Simulation summary

When MgTe (F-43m) (+1.6% biaxial strain in the (001) plane) is calculated with DD-RSH-CAM, the computed E<sub>g</sub> is 3.5 eV. In the lab, unstrained MgTe (F-43m) shows a band gap of 3.67 eV (2 K).
We ran PBEsol on Hf2GaSb3 (P-4m2) (on the lattice of Hf2SnSb3) and found that its electrical resistivity at 300 K is 52 μΩ cm.
When tungsten niobium carbide (WNb<sub>3</sub>C<sub>3</sub>) (No. 160) is calculated with PBEsol, the bulk modulus K is 295 GPa.
When BaSrMg<sub>4</sub>In<sub>2</sub>Ga<sub>2</sub> (No. 38) is calculated with PET-OMat-S (machine-learned potential), the ΔH<sub>f</sub> is -0.3 eV per atom.
When NbVMn2 (Fm-3m) (on the lattice of NbVMo2) is calculated with r2SCAN (remark: doubtful), the mean nearest-neighbor separation is 2.723 Å and the avg. NN distance at the Mn site (8 neighbors) is 2.723 Å.
When CsSrCO<sub>3</sub>F (No. 187) is calculated with r2SCAN+D3(BJ)-ATM, the average volume per atom is 17 Å³ per atom.
We ran PBEsol on Nb<sub>4</sub>VCrC<sub>2</sub>N<sub>4</sub> (No. 8) (-1.5% (100) biaxial strain) and found that its computed E<sub>g</sub> is 0.0 eV.
We ran PET-MAD-S 1.6 (machine-learned potential) on Hg<sub>4</sub>ZnS<sub>4</sub>Te (No. 44) (in the unit cell of Cd<sub>4</sub>ZnS<sub>4</sub>Te) and found that its lowest optical-branch frequency at the BZ center (negative for an imaginary mode) is 10.86 cm⁻¹.
When Au<sub>2</sub>GeSe<sub>3</sub> (No. 9) is calculated with PBEsol, the speed of sound (shear waves, polycrystal) is 1.327 km s⁻¹ and the θ<sub>D</sub> from elastic constants is 153.6 K.
When tantalum zinc germanide (TaZnGe<sub>2</sub>) (No. 129) is calculated with r2SCAN, the electronic DOS in a window of about ±0.2 eV centered on the Fermi energy is 0.427 states/eV per atom.
We ran r2SCAN on IrPtAl2 (Cmme) (on the lattice of IrCuAl2) and found that its electrical resistivity at 300 K is 20 μΩ cm.
We ran r2SCAN+D4 on ZnAl2O4 spinel (Fd-3m) (-2.25% uniaxial strain along [110]) and found that its computed minimum direct band gap is 4.752 eV.
We ran MACE-MPA-0 (machine-learned potential) on La<sub>2</sub>OTeS (No. 46) and found that its ΔH<sub>f</sub> is -2.5 eV per atom.
When indium nitride (InN) (No. 160) is calculated with PBEsol, the lowest optical-branch frequency at the BZ center (negative for an imaginary mode) is 52.42 cm⁻¹, the lattice thermal conductivity at 300 K, averaged over x, y and z is 78.50 W/(m·K), the κ<sub>L</sub> (⊥ c, 300 K) is 84.36 W/(m·K) and the mean phonon thermal conductivity κ<sub>ph</sub> at 300 K, excluding phonon-isotope scattering is 79.45 W/(m·K). Experiment gives InN (P63mc) a thermal conductivity of 1.2 W/(cm K). Experiment gives InN (wurtzite, P63mc) a thermal conductivity of 1 W/(cm K) (300 K).
When epsilon-Ag3Sn (Pmmn) (-1.5% uniaxial strain along [010]) is calculated with r2SCAN, the lowest optical-branch frequency at the BZ center (negative for an imaginary mode) is 60.16 cm⁻¹.
We ran AM05 on Al<sub>2</sub>BP<sub>3</sub> (No. 156) (-0.5% (0001) biaxial strain) and found that its computed E<sub>g</sub> is 0.9 eV.
We ran r2SCAN on Mg<sub>2</sub>Si<sub>2</sub>AsP<sub>3</sub> (No. 5) and found that its average distance from P to its 2 nearest neighbors is 2.253 Å and its average distance from As to its 2 nearest neighbors is 2.348 Å.
We ran r2SCAN on D022 VAl3 (I4/mmm) (+1.6% uniaxial strain along [100], other dimensions held) (remark: without LO-TO splitting) and found that its highest optical phonon frequency at Γ is 388 cm⁻¹.
We ran HSE06 on SnSi2Ge3 (Cm) (+2% biaxial strain in the (001) plane) and found that its computed E<sub>g</sub> is 0.6 eV.
When Zn<sub>2</sub>SiO<sub>4</sub> phase III ([001]–[010] shear strain: +1.5%) is calculated with LDA, the computed minimum direct band gap is 2.678 eV. As measured, unstrained Zn2SiO4 (willemite, R-3) has a band gap of 5.4 eV.
We ran HSE06 on calcium mercury fluoride (CaHgF<sub>4</sub>) (No. 129) ((2+2) SL) and found that its computed E<sub>g</sub> is 3.8 eV.
When In<sub>2</sub>Mg intermetallic (No. 140) is calculated with r2SCAN+D3(BJ)-ATM, the electronic DOS in a window of about ±0.2 eV centered on the Fermi energy is 0.392 states/eV per atom.
We ran vdW-DF-cx on cadmium zinc sulfide (Cd<sub>3</sub>ZnS<sub>4</sub>) (No. 25) and found that its ΔH<sub>f</sub> is -0.8 eV per atom.
We ran HSE06 on beta-CoGa (+2% (111) biaxial strain) (remark: without LO-TO splitting) and found that its highest optical phonon frequency at Γ is 254 cm⁻¹.
When CdPtNiZn intermetallic (No. 119) is calculated with LDA (VWN), the electronic DOS in a window of about ±0.2 eV centered on the Fermi energy is 0.334 states/eV per atom and the avg. Fermi velocity v<sub>F</sub> is 7.771 10⁵ m/s.
We ran PBEsol on ZnAlAsS (No. 160) (-3.6% (0001) biaxial strain) and found that its average volume per atom is 20 Å³ per atom.
When Pd<sub>2</sub>NiSn intermetallic (No. 225) is calculated with LAK, the electronic DOS in a window of about ±0.2 eV centered on the Fermi energy is 0.610 states/eV per atom and the avg. Fermi velocity v<sub>F</sub> is 5.810 10⁵ m/s.
When aluminum platinum silicide (AlPt<sub>2</sub>Si<sub>2</sub>) (No. 12) is calculated with HSE12 (remark: without LO-TO splitting), the highest optical phonon frequency at Γ is 482 cm⁻¹.
We ran r2SCAN on sodium aluminum sulfide (NaAlS<sub>2</sub>) (No. 166) and found that its ΔH<sub>f</sub> is -1.4 eV per atom.
When La3In2 (Immm) is calculated with HSE06, the computed E<sub>g</sub> is 0.0 eV.
We ran PBEsol on Mn<sub>3</sub>Ga intermetallic (No. 225) and found that its electronic DOS in a window of about ±0.2 eV centered on the Fermi energy is 1.111 states/eV per atom, its avg. Fermi velocity v<sub>F</sub> is 1.515 10⁵ m/s and its largest atomic spin magnetic moment is 2.593 μB. In experiments on Mn3Ga (D0_22, I4/mmm), the ordered moment is 3.29 μB (for Mn, 2b site, total magnitude, tilted 21 deg from c-axis, neutron diffraction).
When tantalum selenide (Ta<sub>2</sub>Se) (No. 129) is calculated with r2SCAN+D3(BJ), the a is 3.364 Å, the c-axis lattice parameter is 9.907 Å, the calculated density is 13.06 g cm⁻³, the mean nearest-neighbor separation is 2.717 Å, the shortest Ta nearest-neighbour distance is 2.665 Å and the longest center-to-vertex distance in the Ta coordination polyhedron is 3.364 Å. Experimentally, it has a = 3.375, c = 9.832 Å (diffraction).